Calculated properties

mercury(II) bromide iodide (C2/m); r2SCAN+rVV10; calculated least direct gap: 2.31 eV [measured: HgIBr (alloy, Cmc21): band gap 2.7 eV (approximate absorption edge from UV-vis diffuse reflectance)]
LuYTaVO8 (I-4), gap: HSE06, wavelength: 589, thickness: 500; r2SCAN with independent particles and HSE06's gap; electronic permittivity by independent particles: 4.45
Zr5FeSb3 (P63/mcm); r2SCAN meta-GGA; volume: 20.9 Å³ per atom
NaMnNi2P2 (P-3m1); r2SCAN meta-GGA; energy of formation: -0.55 eV per atom
PtSbI (F-43m); r2SCAN+rVV10; net moment: 0.00 μB per atom
CoZnGe (Pnma); r2SCAN meta-GGA; density: 8.03 g/cm³; energy above competing phases: 136 meV/atom; cohesive energy: 3.30 eV/atom; states at Fermi level: 0.37 per eV per atom
Mg2NiCo2O5 (Immm); r2SCAN+U; volume: 9.4 Å³ per atom
Ti6ZnGe (P-6m2); r2SCAN meta-GGA; energy of formation: -0.29 eV per atom
CuB4S2 (F23); r2SCANh; calculated band gap: 2.46 eV
As2SeS2 (Cm); r2SCAN meta-GGA; density: 3.28 g/cm³; energy above competing phases: 24 meV/atom; cohesive energy: 2.97 eV/atom
AuNbS2 (P-6m2); r2SCAN meta-GGA; net moment: 0.00 μB per atom
lithium nickel oxide (P2/c); PBE+U; net moment: 0.25 μB per atom
Fr2KYCl6 (Fm-3m); r2SCAN0; net moment: 0.00 μB per atom
Mg3CoNi2 (Fd-3m); r2SCAN meta-GGA; energy of formation: -0.08 eV per atom
Ba2Ca2Mn3O9 (P3); r2SCAN meta-GGA; volume: 13.3 Å³ per atom
MnBrCl (Pmn21); r2SCAN+U; largest altermagnetic splitting: 0.24 eV; mean altermagnetic splitting: 0.057 eV; lead of the best altermagnetic order over the best other: 10.9 meV per magnetic atom
Ni(OH)F (Pmn21); PBE+U; density: 4.32 g/cm³
CsPd2Sb2 (I4/mmm); r2SCAN+rVV10; energy of formation: -0.48 eV per atom
CsCu3O2 (P-3m1); HSE06 hybrid DFT; calculated band gap: 2.89 eV
TiNiGa (P63/mmc); r2SCAN meta-GGA; net moment: 0.00 μB per atom
Mn4NiSn4 (P63/mmc); r2SCAN meta-GGA; volume: 19.0 Å³ per atom
vacancy-ordered double perovskite cesium hexabromostannate; r2SCAN meta-GGA; volume: 36.8 Å³ per atom
BaSnF4 (P4/mmm); r2SCAN meta-GGA; energy of formation: -3.21 eV per atom
thallium antimony telluride (R-3m); HSE06 with spin-orbit coupling; narrowing of HSE06's band gap by spin-orbit coupling: 0.32 eV